Computed values

At the PBEsol level, TaIrCo2 (P4/mmm, tetragonal) shows a length of lattice vector a of 3.721 Å, a c of 3.666 Å, a density ρ of 16.06 g cm⁻³, an average nearest-neighbor distance of 2.612 Å, a minimum first-shell coordination distance d_min of Co of 2.612 Å and a largest Co–ligand distance in the first coordination shell of 2.631 Å.
At the PBE+D3(BJ) level, ordered WS0.5Se1.5 (P3m1, trigonal) shows an orientationally averaged effective hole mass (harmonic average) of 0.783 m_e.
At the PBEsol level, Bi2RuFeO6 (R3) (+6.75% shear strain between [1-100] and [0001]) shows an average nearest-neighbor distance of 2.058 Å, a minimum first-shell coordination distance d_min of Fe of 1.942 Å and a largest Fe–ligand distance in the first coordination shell of 2.231 Å.
At the r²SCAN level, SrGa2HfO6 (Imm2, orthorhombic) shows a volume of 11.2 A^3/atom.
According to PBEsol, LuGaO3 (Cm, monoclinic) has a calculated energy band gap of 2.65 eV.
At the PET-OMat-S (machine-learned potential) level, NiIn2 (Fm-3m, cubic) shows a longitudinal sound speed in the polycrystalline material of 3.801 km/s, a transverse acoustic velocity vT in polycrystalline form of 1.954 km/s and a Debye temperature from elastic wave velocities of 239.4 K.
At the PBE level, Li2O (Fm-3m) shows a volume of 8.3 A^3/atom. As measured, it has a volume of 8.22 Å³/atom (diffraction).
At the r2SCAN+rVV10 level, Mg4VN4 (P-43m) (+1.2% biaxial strain in the (001) plane) shows a net spin moment of 0.11 μB per atom.
According to PET-MAD-S 1.6 (machine-learned potential), Hf2MoN3 (P-3m1) has a lowest zone-center optical phonon frequency (negative if imaginary) of 96.94 1/cm.
According to LDA, PbHgS2 (R-3m) has a lowest zone-center optical phonon frequency (negative if imaginary) of 60.08 1/cm.
According to AM05, fluorite CaF2 (+1% biaxial strain in the (111) plane) has an orientationally averaged effective hole mass (harmonic average) of 1.971 m_e, a strain energy per atom of 0.682 meV atom⁻¹ and an average in-plane stress (tensile positive) of 1.216 GPa.
At the r²SCAN level, CaIn2 (P63/mmc, hexagonal) (-2.4% biaxial strain in the (0001) plane) shows an electronic DOS in a window of about ±0.2 eV centered on the Fermi energy of 0.113 states/eV per atom and an average in-plane stress (tensile positive) of -3.441 GPa.
At the SevenNet-0+D3(BJ) (machine-learned potential) level, ordered Zr0.5Ti0.5S2 (P-3m1, trigonal) (+3% biaxial strain in the (0001) plane, other dimensions held) (remark: without LO-TO splitting) shows a highest-frequency Γ mode without LO–TO splitting of 326 1/cm.
According to SevenNet-l3i5 (machine-learned potential), ZrSnO4 (Cmmm) (on the lattice of GeSnO4) (remark: without LO-TO splitting) has a highest-frequency Γ mode without LO–TO splitting of 935 1/cm.
According to LDA, Co3Au3Sn2 (R3m) (at 4 GPa) has a length of lattice vector a of 4.071 Å, a c of 26.40 Å, a density ρ of 13.22 g cm⁻³, an average nearest-neighbor distance of 2.530 Å, a minimum first-shell coordination distance d_min of Sn of 2.526 Å and a largest Sn–ligand distance in the first coordination shell of 2.978 Å.
At the PET-MAD-S 1.6 (machine-learned potential) level, Al2NP (R3m) (-1% uniaxial strain along [1-100]) (remark: without LO-TO splitting) shows a highest-frequency Γ mode without LO–TO splitting of 676 1/cm.